Calculations on BiNa2SbO6 in No. 146 with mBJ (remark: doubtful) yield a hole mass (harmonic mean over directions) of 5.990 m_e.
With MACE-MPA-0 (machine-learned potential), we obtain for AlAgLi2 in No. 216 a volume of 15.6 Å³ per atom. Measurements on AlAgLi2 (F-43m) find a volume of 16.00 Å³/atom (diffraction).
Calculations on Al2CS in No. 160 with PBEsol yield a mean electron mass of 0.32 electron masses.
Calculations on Zn3HgS2Te2 in No. 8 with PBEsol yield a shear modulus (Hill average) of 20.85 GPa, a Young's modulus (Hill average) of 55.54 GPa and a Poisson's ratio (Hill average) of 0.332.
With PBE, we obtain for GaInO3 (0001) in No. 148 (4.8-Å-thick slab) a mean distance to the nearest neighbour of 2.019 Å, a distance between the film's outermost nuclei of 3.095 Å and a shortest distance between two atoms of 2.017 Å.
Calculations on GeBiSbTe4 in R3m with rev-vdW-DF2 yield a lattice constant a of 4.316 Å, a lattice constant c of 41.53 Å, a density of 6.795 g/cm³, a mean distance to the nearest neighbour of 3.011 Å and a mean spacing of the layers of 13.84 Å.
Calculations on the (100) surface of Mg2SnSiN4 in I-4 (9.4 Å film) with HSE06 yield an ionization potential of 5.65 eV.
With PBE, we obtain for Mo2NbTi (0 1 0) in No. 44 (8.8-Å-thick slab) (remark: doubtful: it includes the strain energy of another functional's geometry) a surface energy of 2.38 J/m².
Calculations on antifluorite K2O with r2SCAN yield a calculated band gap of 2.25 eV.
Calculations on the (11-20) surface of Be3CdS2Te2 in R3m (7.8 Å film) with PBE yield a mean distance to the nearest neighbour of 2.240 Å, a distance between the film's outermost nuclei of 6.668 Å and a shortest distance between two atoms of 2.018 Å.
With r2SCAN, we obtain for Ti2ZrN2O (1 1 0) in No. 107 (6.6-Å-thick slab) a surface energy of 1.32 J/m².
Calculations on the (001) surface of rock-salt HfN in Fm-3m (13.5 Å film) with PBE yield a work function of 2.21 eV. As measured, HfN (Fm-3m) has a work function of 3.7 eV.
With HSE06@PBE, we obtain for Te5Se (1 0 0) in No. 5 (5.8-Å-thick slab) a calculated smallest direct gap of 0.906 eV.
With HSE06@PBE, we obtain for a slab cut parallel to the (110) plane of GaP (around 10 Å in thickness) a calculated smallest direct gap of 2.369 eV.
Calculations on ordered Si0.5Ge0.125Sn0.375 in No. 3 with PBEsol yield a lattice constant a of 5.848 Å, a lattice constant b of 5.902 Å, a lattice constant c of 5.861 Å and a β of the conventional cell of 90.40 °.
With r2SCAN, we obtain for a slab cut parallel to the (001) plane of InTe (t ≈ 9 Å, outermost In atoms replaced with Zn) a work function of 4.37 eV.
Calculations on P substituting for O in delafossite AgInO2 in R-3m (1 in 14) with PBEsol yield a substitution energy of 4.44 eV.
Calculations on a chlorine-for-nitrogen substitution (next to 1 Ti and 5 Zr) in ordered Zr0.75Ti0.25N in No. 123 (1 out of 16) with PBEsol yield a density of states within about 0.4 eV of the Fermi level of 0.390 states/eV per atom.
Calculations on Ga2Al2SbAs3 in No. 35 with GFN1-xTB (tight binding) yield a volume of 23.9 Å³ per atom.
Calculations on ordered Hf0.5Zr0.5C in No. 123 with PBE+SOC yield a density of states within about 0.2 eV of the Fermi level of 0.131 states/eV per atom.
Calculations on a sheet of alpha-SnO in P4/nmm (5 layers) with PBE+D3(BJ) yield a cleavage energy of 0.58 J/m².
Calculations on C (1 1 0) in No. 227 (6.3 Å layer with hydrogen surface passivation) with MACE-MPA-0 (machine-learned potential) yield a surface energy relative to the bulk and H2 molecules of -1.553 J/m².
With LDA, we obtain for InYTe2Cl2 in No. 7 (remark: doubtful) a mean electron mass of 1.09 electron masses.
Calculations on a two-dimensional crystal of Ga4TeSeS2 with PBE (remark: doubtful) yield an electron affinity of 3.90 eV.
With PBE, we obtain for a neutral aluminum vacancy defect (site 3 of 4) in Al4N3P in No. 6 (biaxially strained by +1.5% in the (001) plane (ordered-cell indices), supercell of 32 atoms) (remark: doubtful: the moment doesn't fit the electron count, so bands are partly filled on this k-mesh) a net spin moment of the cell of 0.838 μB and a largest spin moment on one atom of 0.172 μB.
With PBE, we obtain for the (10-10) surface of Sc2AlN3 in P-3m1 (8.1 Å film) an electron affinity of 3.13 eV.
Calculations on neutral interstitial gallium in Ga2AsBi in No. 21 (-1.5% biaxial epitaxial strain on (110) (ordered-phase indexing), 32-atom simulation cell, elemental phases as reference) with PET-OMat-S (machine-learned potential) yield a defect formation energy of 1.07 eV.
With MACE-MPA-0 (machine-learned potential), we obtain for ordered AlP0.75As0.25 in No. 160 a volume of 21.3 Å³ per atom.
Calculations on a two-dimensional crystal of GaAlTeSe with r2SCAN (remark: doubtful: the cell and its end members may not have kept one structure) yield an energy of mixing from Al2TeSe and Ga2TeSe as such sheets of -6.332 meV/atom.
With PBE, we obtain for ordered Ge0.4Si0.6 (1 0 0) in No. 12 (17.1 Å layer with hydrogen surface passivation) an electron affinity of 3.73 eV.
Calculations on ordered In0.5Al0.5N (11-20) in No. 156 (4.9-Å-thick slab) with PBEsol+D3 yield an electron affinity of 4.38 eV.
With HSE06@PBE, we obtain for a sheet of 1T-HfS2 in P-3m1 (3 layers) an ionization potential of 6.87 eV.